Computed values

Within r2SCAN+rVV10, rhombohedral ZrSnSe3 (R-3) is found to have an incompressibility of 57 GPa.
The (100) surface of Te2Se4 (P-1) was studied in r2SCAN+rVV10, where its surface energy per unit area equals 0.21 J/m².
orthorhombic MgAg3 (Pmmn) was studied in r²SCAN, where its shear modulus of elasticity equals 28 GPa and its elastic modulus equals 76 GPa.
Within Boltzmann equation in PET-MAD, on a structure that the potential relaxed and DFT didn't, with S's mass set to 4, cubic osmium disulfide (Pa-3) (temperature: 300, mass of: S, mass: 4.0) is found to have a wave-like tunneling fraction of κL at room temperature from the Boltzmann transport equation with a machine learning potential and one element's atomic mass altered of 0.49 %, a relative contribution of four-phonon processes to the scattering of heat-carrying modes at room temperature, from the Boltzmann transport equation with a machine-learned potential and one element's atomic mass modified of 2.1 %, a mean free path above which phonons carry half of the heat at room temperature (Boltzmann transport equation, machine-learned potential, altered mass for one element) of 341.8 nm, an a-axis lattice thermal conductivity at room temperature (BTE, machine-learned potential, atomic mass of one element modified) of 71.27 W/m-K, a κph,b (300 K, BTE with an ML potential, modified mass for one atomic species) of 71.27 W/m-K and a c-axis κL at room temperature (MLIP, phonon BTE, one element's mass modified) of 71.27 W/m-K.
Within the Bethe-Salpeter equation (on r2SCAN's bands, from G0W0's gap), KMoSbO5 (P21/c) is found to have a calculated lowest dipole-allowed excitonic transition energy (using the G_0W_0 gap) of 4.39 eV.
Within r²SCAN, monoclinic Na2GaAlSn4 (101) (P21) is found to have a surface energy per unit area of 0.56 J/m².
orthorhombic Li3SnGe2 (111) (Cmmm) was studied in r2SCAN+rVV10, where its surface energy per unit area equals 0.67 J/m².
Within r²SCAN, tetragonal silver(I,III) oxide (101) (P42/mmc) is found to have a work function of 5.51 eV.
Within r2SCAN+rVV10, tetragonal Ba2Ca2Sb2O (I4/mmm) is found to have an average LO phonon energy of 25 meV and a static dielectric constant used in the polaron calculation of 19.7.
monoclinic Na6Cd9TiSn2O18 (C2) (temperature: 300) was studied in Boltzmann equation in r2SCAN, where its direction-averaged lattice contribution to the thermal conductivity at room temperature from Boltzmann transport theory at the r2SCAN level equals 1.83 W/m-K, its smallest principal value of the lattice thermal conductivity tensor at room temperature from the Boltzmann transport equation with r²SCAN equals 1.35 W/m-K, its max-to-min anisotropy ratio of the phonon thermal conductivity at room temperature from r²SCAN BTE calculations equals 1.59, its average frequency-normalised phonon linewidth at room temperature (Boltzmann transport, r2SCAN) equals 3.96 % and its ratio of coherence conductivity κc to total lattice thermal conductivity κL at room temperature (BTE with the r2SCAN functional) equals 31.83 %.
monoclinic As3Se4 (C2/m) was studied in r2SCAN+rVV10, where its magnetic moment per atom equals 0.00 μ_B/atom.
tetragonal CaLaC4 (I41/amd) was studied in r²SCAN, where its magnetic moment per atom equals 0.00 μ_B/atom.
monoclinic Li5Al10Nb3V2N20 (001) (P21) was studied in r²SCAN, where its surface energy per unit area equals 1.80 J/m².
Within GGA-PBEsol, tetragonal Pd2AgSi3Sb2P6 (001) (I-42m) is found to have a surface energy per unit area of 0.73 J/m².
Within r2SCAN+rVV10, tetragonal LiSc2Al5 (211) (I4/mmm) is found to have a surface energy per unit area of 1.63 J/m².
Within r²SCAN, cubic Ti3Sb (210) (Pm-3n) is found to have a work function of 3.85 eV.
orthorhombic DyFe2B6 (Immm) was studied in r²SCAN, where its shear modulus of elasticity equals 170 GPa and its elastic modulus equals 403 GPa.
Hf2ZrTa4Nb8 (I4/m) was studied in r²SCAN, where its magnetic moment per atom equals 0.00 μ_B/atom.
tetragonal ZrNbMoO6(AsO4) (P42) was studied in r2SCAN+rVV10, where its formation energy equals -2.42 eV atom⁻¹.
orthorhombic CuNbW2Te6 (Cmc21) (temperature: 600, bands: hse06, carriers: holes, doping: 19) was studied in AMSET without the carriers' screening of phonons (r2SCAN's bands fitted to HSE06's, with spin-orbit coupling), where its thermoelectric power from AMSET for 10¹⁹ holes/cm³ at 600 K equals 386 μV K⁻¹, its AMSET power factor S²σ at optimal hole doping at 600 K equals 59.0 μW/(cm K²), its AMSET best-axis power factor S²σ at optimal hole doping at 600 K equals 86.4 μW/(cm K²), its AMSET p-type PF_best/PF_worst at 600 K and the optimal doping for the best axis equals 8.6 and its peak p-type ZT at 600 K with an assumed lattice thermal conductivity equals 1.30.
Within r2SCAN+rVV10 for the defects, against the other code's G0W0 band edges, rock-salt magnesium sulfide (Fm-3m) is found to have a Fermi-level limit for hole doping measured upward from the one-shot GW valence band top of 0.60 eV and a depth of the n-type pinning level below the G₀W₀ quasiparticle CBM of 0.36 eV.
The (101) surface of CuAl2Si2As5 (C2) was studied in r²SCAN, where its surface energy per unit area equals 0.82 J/m².
orthorhombic molybdenum(VI) oxide (Ama2) was studied in r2SCAN+U, where its calculated Eg (direct) equals 2.96 eV. As measured, MoO3 (orthorhombic alpha-MoO3, Pnma) has a smallest direct gap of 3.2 eV (nanostructure, diffuse reflectance spectroscopy).
Within r2SCAN+rVV10, wurtzite BeO (P63mc) is found to have a magnetic moment per atom of 0.00 μ_B/atom.